PBEsol gives KNb<sub>2</sub>O<sub>5</sub> (space group I4<sub>1</sub>/amd, #141) a formation energy from the elements of -2.6 eV atom⁻¹.
PBE predicts that LiBa<sub>2</sub>CuAs<sub>2</sub> (space group P-6m2, #187) has a formation energy from the elements of -0.9 eV atom⁻¹.
HSE06 predicts that POBr<sub>9</sub> (space group P2<sub>1</sub>/m, #11) has a calculated minimum direct energy gap of 2.80 eV.
a learned potential, in random cells that it relaxed and DFT didn't gives PtCuBe2 (space group Fm-3m) (pair: Cu Pt) a MLIP ordering energy (MLIP-relaxed cells, no DFT relaxation) of 34 meV/atom.
PBEsol against the same mixture predicts that TbMgNiH<sub>4</sub> (space group P2<sub>1</sub>3, #198) (compare: mixture) has an energy above the competing phase assemblage at the GGA-PBEsol level of 75 meV/atom.
r2SCAN, of the electrons alone, at long wavelengths gives zirconium nitride bromide (ZrNBr) (space group Pmmn, #59) a birefringence Δn of 0.504 and an index of refraction of 2.296.
r2SCAN gives Cs<sub>6</sub>W<sub>2</sub>MoO<sub>12</sub> (space group Fddd, #70) an optical permittivity ε<sub>opt</sub> of 2.54, a frequency of the lowest-lying optic mode at the zone centre of -14 1/cm and a maximum zone-center phonon frequency with LO-TO splitting of 933 1/cm.
HSE06 predicts that strontium bromide iodide (SrIBr) (space group Pnma, #62) has a calculated band gap of 4.6 eV. When it is measured, the optical gap is 5.7 eV (78 K).
r2SCAN predicts that ScSeI (space group Pmmn, #59) has an optical permittivity ε<sub>opt</sub> of 6.05.
r2SCAN gives CaMgZnN<sub>2</sub> (space group P-3m1, #164) an optical permittivity ε<sub>opt</sub> of 6.00, a frequency of the lowest-lying optic mode at the zone centre of 113 1/cm, a maximum zone-center phonon frequency with LO-TO splitting of 630 1/cm, a lowest IR-active phonon frequency of 113 1/cm and a Δn(0) of 1.18.
r2SCAN+U gives NaCoF3 (space group Cmcm) a maximum magnetic moment on an individual atom of 2.63 Bohr magnetons, a magnetization of 0.00 T and an energy of the lowest non-ferromagnetic order relative to the ferromagnetic state of -9 meV per magnetic atom. In the lab, NaCoF3 (Pnma) shows an ordered moment of 3.4 μB (for Co, 4.2 K).
r2SCAN predicts that silver(I) selenide (Ag<sub>2</sub>Se) (space group Cmcm, #63) has a CBM effective mass of 0.33 m_e. Experiment gives Ag2Se (P212121) an electron mass of 0.12 m_e.
r2SCAN gives β-ZrSi (space group Cmcm) a min. plasma freq. over all directions of 3.36 eV, a max. eigenvalue of the ω<sub>p</sub> tensor of 3.95 eV, a Fermi velocity (RMS average) of 6.12 10⁵ m/s, a resistivity–mean free path product of 23.8 10⁻¹⁶ Ω m², a resistivity–mean free path product along the most favorable axis of 21.4 10⁻¹⁶ Ω m² and a resistivity times electron mean free path along the axis where the product is largest of 26.8 10⁻¹⁶ Ω m².
r2SCAN predicts that VAl3 (space group I4/mmm) has an atomic volume of 14 Å^3/atom.
r2SCAN, of the electrons alone, at long wavelengths gives beta-cadmium oxalate a birefringence Δn of 0.248 and an index of refraction of 1.739.
r2SCAN gives La<sub>2</sub>Ni<sub>2</sub>I (space group P6<sub>3</sub>/mmc, #194) a total magnetic moment per atom of 0.0 μB/atom.
r2SCAN+rVV10 predicts that copper ditelluride (CuTe<sub>2</sub>) (space group P-3m1, #164) has a formation energy from the elements of 0.0 eV atom⁻¹.
r2SCAN+rVV10 gives ZrICl (space group C2/m, #12) (remark: or more) an effective electron mass m<sub>n</sub>* in the direction of largest mass of 50 m_e.
PBEsol with the coupling to phonons predicts that ThHg<sub>3</sub> (space group P6<sub>3</sub>/mmc, #194) has an electronic specific heat coefficient γ of 6.76 mJ/(mol K²).
HSE06, on the structure from r2SCAN, of the electrons alone, at long wavelengths predicts that monocalcium aluminate (CaAl<sub>2</sub>O<sub>4</sub>) (space group P2<sub>1</sub>/c, #14) has a HSE06 refractive index of 1.650 and a HSE06 birefringence of 0.026. Measurements on it find a refractive index of 1.643 (at 589 nm, single value) and a size of the birefringence of 0.02 (single crystal, at 589 nm).
r2SCAN predicts that CeMgNi<sub>4</sub> (space group F-43m, #216) has a density of 7.86 g cm⁻³, an energy above the convex hull of competing phases of -40 meV/atom, a crystal binding energy relative to isolated atoms of 4.38 eV atom⁻¹ and a DOS at the Fermi level of 0.28 per eV per atom.
r2SCAN gives BAsO<sub>3</sub> (space group P2<sub>1</sub>, #4) a total magnetic moment per atom of 0.0 μB/atom.
r2SCAN predicts that BaMgSnS<sub>4</sub> (space group I-4, #82) has a total magnetic moment per atom of 0.0 μB/atom.
r2SCAN gives Mg<sub>5</sub>Pt<sub>5</sub>Zn<sub>6</sub>Al<sub>4</sub> (space group I-4, #82) an atomic volume of 15 Å^3/atom.